Simulation summary

Calculations on RbBrCl$_{2}$ in R$\bar{3}$m with LDA yield a bulk modulus of 22 GPa.
Calculations on Zr$_{3}$Ti$_{3}$C$_{4}$ in C2 with PBEsol yield a lowest optical phonon at the zone centre (negative if imaginary) of 157.5 cm⁻¹, an electron-phonon coupling constant λ of 0.436 and an electrons' mean free path at 300 K of 2.991 nm.
Calculations on Li2O in Fm-3m (-3% biaxial strain in the (110) plane) with DD-r2SCANH yield a computed band gap of 8.59 eV. As measured, unstrained Li2O (Fm-3m) has a band gap of 8.0 eV.
With r²SCAN, we obtain for SnGe$_{4}$ in R3m (P = 3 GPa) a volume of 24.2 Å³ per atom.
Calculations on In$_{6}$PAs$_{5}$ in C222 with r2SCAN+D3(BJ)-ATM yield a mean electron effective mass of 0.02 electron masses.
With r²SCAN, we obtain for Mg2LaCu2 in I4/mmm a density of states within about 0.2 eV of the Fermi level of 0.635 states/eV per atom, a Drude plasma energy (mean over directions) of 5.388 eV, a Drude plasma energy (in the basal plane) of 5.406 eV, a Drude plasma energy (along c) of 5.353 eV, a resistivity times mean free path, ρλ (mean over directions) of 10.74 10⁻¹⁶ Ω m² and a resistivity times mean free path, ρλ (in the basal plane) of 10.82 10⁻¹⁶ Ω m².
With HSE06, we obtain for Hf5Si in R32 a density of states within about 0.2 eV of the Fermi level of 0.441 states/eV per atom.
With TASK, we obtain for MgZn$_{2}$SeTe$_{2}$ in P3m1 a hole mass (harmonic mean over directions) of 0.343 m_e.
With r²SCAN, we obtain for SbB$_{3}$O$_{6}$ in C2 a mean electron effective mass of 0.85 electron masses.
With PBEsol, we obtain for CdHgS$_{2}$ in Pmc2$_{1}$ a computed smallest direct gap of 0.268 eV.
Calculations on Ga$_{7}$P$_{4}$N$_{3}$ in R3m with mBEEF (remark: doubtful: it includes the strain energy of another functional's geometry) yield a formation energy of -0.25 eV per atom.
Calculations on LuAuOS in Cmme with PBEsol yield a shear modulus (Hill average) of 35.85 GPa, a Young's modulus (Hill average) of 96.05 GPa, a Poisson's ratio (Hill average) of 0.340, a longitudinal speed of sound in a polycrystal of 3.748 km/s, a transverse speed of sound in a polycrystal of 1.847 km/s and an elastic Debye temperature of 242.1 K.
With r2SCAN+SOC, we obtain for TiMoGe$_{4}$ in F222 a volume of 15.5 Å³ per atom.
Calculations on In$_{3}$Al$_{3}$GaSbAs$_{6}$ in Cm with PBEsol (remark: doubtful: the gap is so narrow that the bands may be crossed or inverted) yield a computed band gap of 0.14 eV.
With PET-OMat-S (machine-learned potential), we obtain for Nb$_{5}$Mo$_{3}$ in P4/mmm (P = 4.5 GPa) (remark: without LO-TO splitting) a highest zone-center phonon frequency of 256 cm⁻¹.
With r²SCAN, we obtain for Ga$_{5}$PAs$_{3}$Sb in R3m (remark: without LO-TO splitting) a highest zone-center phonon frequency of 360 cm⁻¹.
With r²SCAN, we obtain for ZrTi$_{4}$HfN$_{6}$ in P3m1 a volume of 10.3 Å³ per atom.
With PBEsol, we obtain for In$_{2}$Ga$_{3}$P$_{3}$As$_{2}$ in R3m a lowest optical phonon at the zone centre (negative if imaginary) of 37.02 cm⁻¹.
Calculations on CsLiTeCl6 in P312 with LDA yield a formation energy of -1.40 eV per atom.
With PBEsol, we obtain for CsKAuSb in P2$_{1}$/m a transverse speed of sound in a polycrystal of 1.172 km/s and an elastic Debye temperature of 117.9 K.
Calculations on Ag$_{8}$SF$_{6}$ in R$\bar{3}$ (biaxially strained by +1.5% in the (10$\bar{1}$0) plane) with SG4 yield an energy relative to the unstrained cell of 0.506 meV/atom and a mean in-plane stress, positive in tension of 0.413 GPa.
Calculations on MgHg4S3Te2 in R3m with N12 yield a volume of 29.0 Å³ per atom.
Calculations on In$_{2}$PbBr$_{2}$I$_{2}$ in C2/m with SevenNet-l3i5 (machine-learned potential) yield a bulk modulus of 10 GPa.
With LDA (VWN), we obtain for LaIBr2 in Cmc21 a computed smallest direct gap of 2.529 eV.